Computed values

MACE-MPA-0 (machine-learned potential) run on HfZrTi2Ta4Ge4 in Amm2 finished: atomic volume = 18.0 Å3/atom
r²SCAN run on CsK2Sb in Fm-3m, cubic finished: atomic volume = 40.4 Å3/atom
GGA-PBEsol run on TaSi4C5 in P3m1, trigonal finished: atomic volume = 11.1 Å3/atom
GGA-PBEsol run on ScZr4Tl in Cmmm finished: atomic volume = 22.1 Å3/atom
PET-MAD-S 1.6 (machine-learned potential) run on Au3In in Pm-3m finished: atomic volume = 18.6 Å3/atom; vs experiment: Au3In (Pmmn): volume 17.98 Å³/atom (diffraction)
HSE run on FrAlS2 in C2/c, monoclinic finished: atomic volume = 33.0 Å3/atom
LDA run on NaMgAsO4 in I-4, tetragonal finished: atomic volume = 14.6 Å3/atom
HSE12 run on LaPtZn in P63/mmc, hexagonal finished: atomic volume = 22.5 Å3/atom
GGA-PBEsol run on Cs2SrSe2O8 in R-3m, rhombohedral finished: atomic volume = 17.6 Å3/atom
GGA-PBEsol run on BeMg3S4 in Cm, monoclinic finished: atomic volume = 20.2 Å3/atom
LDA run on Ga5As3Sb2 in I-4m2 finished: atomic volume = 24.4 Å3/atom
CAM-B3LYP run on LaVO4 in I41/a, tetragonal finished: atomic volume = 13.5 Å3/atom; vs experiment: LaVO4 (P21/c): volume 13.90 Å³/atom (293 K, diffraction)
r2SCAN+rVV10 run on HfNiSi in P4/nmm, tetragonal finished: atomic volume = 14.5 Å3/atom
PET-OMat-S (machine-learned potential) run on Ca2SnTe3 in P-3m1, trigonal finished: atomic volume = 33.1 Å3/atom
GGA-PBEsol run on Ti2NbZn3 in P4/mmm, tetragonal finished: atomic volume = 15.0 Å3/atom
GGA-PBEsol run on Hg4MgSe4Te in Imm2, orthorhombic finished: atomic volume = 29.5 Å3/atom
LDA run on CaO2 in C2/c, monoclinic, (001) plane strained biaxially by -1.5% finished: atomic volume = 11.5 Å3/atom
r²SCAN run on TiSiC2 in P-4m2, tetragonal, pressure: 15 GPa finished: atomic volume = 11.0 Å3/atom
r2SCAN+D3(BJ) run on Bi8Te9S3 in Pm, monoclinic finished: atomic volume = 33.4 Å3/atom
r2SCAN-L run on InGa2AlSbAs3 in Amm2 finished: atomic volume = 25.9 Å3/atom
PET-MAD-S 1.6 (machine-learned potential) run on K2CdHgSb2 in P-6m2, hexagonal finished: atomic volume = 34.3 Å3/atom
GGA-PBEsol run on FeCu4S4 in I-42m, tetragonal finished: atomic volume = 16.0 Å3/atom
GGA-PBEsol run on Sr4PtAu in P4/mmm, tetragonal finished: atomic volume = 33.8 Å3/atom
r²SCAN run on WO2 in Fm-3m, cubic, pressure: 5 GPa finished: atomic volume = 9.8 Å3/atom; vs experiment: WO2 (P21/c) at ambient pressure: volume 11.09 Å³/atom (diffraction)
MS-PBEl run on K2Li2TiSe4 in C222, orthorhombic finished: atomic volume = 28.8 Å3/atom
GFN1-xTB (tight binding) run on WMoS3Se in Cm, monoclinic (remark: doubtful: it relaxed to a cell whose proportions differ from the given one's by over 8%) finished: atomic volume = 17.6 Å3/atom
HSE run on Ti4Co2Al5Ga in I4/mmm, tetragonal finished: atomic volume = 14.5 Å3/atom
LDA run on RbCaH2F in P4/mmm, tetragonal finished: atomic volume = 16.5 Å3/atom
MACE-MPA-0 (machine-learned potential) run on Hf2CN in P63/mmc, hexagonal finished: atomic volume = 12.0 Å3/atom
HSEsol run on L12 PtNi3, (110) plane strained biaxially by +2% (remark: doubtful: the cells may be in different spin or electronic states, so their differences needn't come from the stated change) finished: atomic volume = 12.2 Å3/atom
HSE run on Lu4P3Sb in Cmmm, orthorhombic finished: atomic volume = 22.9 Å3/atom
HSE06+D3 run on Si2STeSe2 in Cm, monoclinic finished: atomic volume = 31.6 Å3/atom